{"formula": "CoPtNiSi3", "sg": "R3m, No. 160", "xc": "r2SCAN+rVV10", "atomic volume [Å^3/atom]": 13.4}
{"formula": "boron nitride", "sg": "P-6m2, No. 187", "case": "+0.5% strain applied along the [0001] axis", "xc": "vdW-DF-cx", "atomic volume [Å^3/atom]": 8.6, "lab value": "unstrained BN (F-43m): volume = 5.91 Å³/atom (diffraction)"}
{"formula": "Ge3C", "sg": "Imm2, No. 44", "xc": "GGA-PBEsol", "atomic volume [Å^3/atom]": 17.2}
{"formula": "Sr2CuPdAl6", "sg": "Amm2, No. 38", "xc": "r²SCAN", "atomic volume [Å^3/atom]": 20.6}
{"formula": "cesium borohydride", "sg": "F-43m, No. 216", "xc": "r²SCAN", "atomic volume [Å^3/atom]": 16.5}
{"formula": "Co6Zn3Si2Ge", "sg": "Cmmm, No. 65", "case": "(001) in-plane biaxial strain of +1%", "xc": "SevenNet-0 (machine-learned potential)", "atomic volume [Å^3/atom]": 11.6}
{"formula": "ordered PbSe0.5Te0.5", "sg": "P3m1, No. 156", "case": "P = 0.5 GPa", "xc": "GGA-PBEsol", "atomic volume [Å^3/atom]": 37.8}
{"formula": "TaSn2", "sg": "I4/mcm", "xc": "PET-OMat-S (machine-learned potential)", "atomic volume [Å^3/atom]": 22.9, "lab value": "TaSn2 (Fddd): volume = 22.04 Å³/atom (diffraction)"}
{"formula": "chalcopyrite cadmium tin arsenide", "case": "(110) in-plane biaxial strain of -0.8%", "xc": "LDA", "atomic volume [Å^3/atom]": 26.9}
{"formula": "LaCu2Ga3", "sg": "P6/mmm", "case": "-0.8% biaxial strain in the (10-10) plane", "xc": "r2SCAN+SOC", "atomic volume [Å^3/atom]": 17.1}
{"formula": "V3In", "sg": "Pm-3n, No. 223", "case": "P = 6 GPa", "xc": "HSEsol+SOC", "atomic volume [Å^3/atom]": 14.0}
{"formula": "ordered GeS0.25Se0.5Te0.25", "sg": "P4/mmm, No. 123", "xc": "r²SCAN", "atomic volume [Å^3/atom]": 22.8}